| Compound | Symmetry | Case | measured | Method | Remark | Result |
|---|---|---|---|---|---|---|
| Cd2HgZnS4 | P3m1 | (0001) biaxial strain, ε = +1.6% | - | GW (G₀W₀@PBE) | - | calculated lowest direct band-gap energy E_dir 1.205 eV |
| PdSe2 | Pa-3 | 3 GPa | PdSe2 (layered pentagonal, Pbca) at ambient pressure: band gap = 0.5 eV (optical transmission and reflection) | DFT-HSE06 | - | calculated energy gap 0.00 eV |
| Al3B5As8 | Cm | - | - | PET-MAD-S 1.6 (machine-learned potential) | - | mean atomic volume 17.4 Å^3/atom |
| beta-Sn3N4 | P6_3/m | (11-20) biaxial strain, ε = +2% | - | PET-OMat-S+D3(BJ) (machine-learned potential) | - | energy relative to the unstrained structure 5.145 meV/atom; average in-plane stress (tensile positive) 1.682 GPa |
| Ga3Te2S | P-3m1 | - | - | DFT-PBEsol | - | calculated energy gap 0.00 eV |
| PtCoNiSi6 | Imm2 | - | - | revPBE | - | calculated energy gap 0.00 eV |
| NaAsF6 | Fm-3m | - | - | AM05 | doubtful | orientationally averaged effective hole mass (harmonic average) 5.545 m0 |
| CoNi3SiGe3 | Pm | - | - | optB86b-vdW | doubtful: it includes the strain energy of another functional's geometry | formation energy -0.36 eV per atom |